At the DD-r2SCANH with spin-orbit coupling level, AgGa5Se4S4 (P-42m) shows a calculated bandgap of 1.84 eV. Measurements on MgSiAs2 (I-42d) find a band gap of 1.83 eV. According to r2SCAN, chalcopyrite magnesium silicon arsenide (I-42d, no. 122) has a calculated bandgap of 1.51 eV. At the r2SCAN level, Li5BiO5 (lithium bismuth oxide) (C2/m, no. 12) shows a calculated bandgap of 2.13 eV. When In0.75Ga0.25As (alloy, F-43m) is measured, the band gap is 0.57 eV (12 K, band-to-band photoluminescence peak). According to HSE06, luzonite-type In3GaAs4 (P-43m, no. 215) has a calculated bandgap of 0.58 eV. According to r2SCAN, the Ni-Zn compound Ni3Zn (Pm-3m, no. 221) has a calculated bandgap of 0.00 eV. At the G0W0 with spin-orbit coupling level, Al5As3S3 (Pmm2, no. 25) shows a calculated bandgap of 2.80 eV. According to HSE06, silicon monosulfide (Pnma, no. 62) has a calculated bandgap of 0.36 eV. According to G0W0 with spin-orbit coupling, Mg3Se2S (Cc, no. 9) has a calculated bandgap of 4.75 eV. According to r2SCAN, SrMnBiF (strontium manganese bismuth fluoride) (P4/nmm, no. 129) has a calculated bandgap of 0.86 eV. When Tl2GeSe3 (P-1) is measured, the band gap is 1.7 eV (triclinic). According to r2SCAN+rVV10, Tl2GeSe3 (P-1, no. 2) has a calculated bandgap of 1.24 eV. Measurements on BAs (F-43m) find a band gap of 1.82 eV (zincblende). At the HSE06 with spin-orbit coupling level, zinc blende boron arsenide shows a calculated bandgap of 1.75 eV. According to DD-r2SCANH with spin-orbit coupling, Tl4As2O7 (P-3m1) has a calculated bandgap of 3.84 eV. At the r2SCAN+rVV10 level, the Lu-Ag-Hg compound Lu4AgHg3 (I4/mmm, no. 139) shows a calculated bandgap of 0.00 eV. According to HSE06, PdZrF6 (R-3) has a calculated bandgap of 4.36 eV. At the HSE06 level, AgCdAlTe3 (silver cadmium aluminum telluride) (I-42d, no. 122) shows a calculated bandgap of 1.79 eV. In the lab, LaAlO3 (R-3c) shows a band gap of 5.6 eV (single crystal, optical measurement). At the DD-RSH-CAM with spin-orbit coupling level, rhombohedral LaAlO3 (R-3c) shows a calculated bandgap of 6.34 eV. At the r2SCAN0 level, Sr6ScAl(BO3)6 (R-3, no. 148) shows a calculated bandgap of 8.14 eV. According to HSE06, Cu2ZnSnTe2Se2 (C2, no. 5) has a calculated bandgap of 0.55 eV. According to HSE06, Ca4Al6O13 (I-43m) has a calculated bandgap of 5.60 eV. According to HSE06, Ga4Se3S (P2_1/m, no. 11) has a calculated bandgap of 2.01 eV. At the HSE06 level, PbGe2O6 (P4_2/mnm, no. 136) shows a calculated bandgap of 1.86 eV. According to r2SCAN, ZnZr6N4 (zinc zirconium nitride) (Cmcm, no. 63) has a calculated bandgap of 0.00 eV. At the DD-RSH-CAM with spin-orbit coupling level, CdSnF6 (cadmium tin fluoride) (R-3, no. 148) shows a calculated bandgap of 10.33 eV. According to HSE06, Ca2BiVO6 (calcium bismuth vanadium oxide) (Cmc2_1, no. 36) has a calculated bandgap of 4.20 eV. According to r2SCAN+rVV10, Li2HgSiTe4 (I-42m, no. 121) has a calculated bandgap of 1.18 eV. According to HSE06, SrGa2P2 (strontium gallium phosphide) (R-3m, no. 166) has a calculated bandgap of 0.63 eV. According to r2SCAN, Fe4AlSi3 (R3) has a calculated bandgap of 0.00 eV. According to HSE06, MgCdSn2P4 (magnesium cadmium tin phosphide) (I-4, no. 82) has a calculated bandgap of 1.72 eV. According to r2SCAN, the Ti-Al compound Ti7Al6 (I4/mmm, no. 139) has a calculated bandgap of 0.00 eV. According to r2SCAN+rVV10, the Zr-Bi compound ZrBi2 (Pnnm, no. 58) has a calculated bandgap of 0.00 eV. According to r2SCAN, the Ti-Cu-Ag compound TiCu4Ag (F-43m, no. 216) has a calculated bandgap of 0.00 eV. At the HSE06 level, MgZnS2 (magnesium zinc sulfide) (I-42d, no. 122) shows a calculated bandgap of 3.88 eV.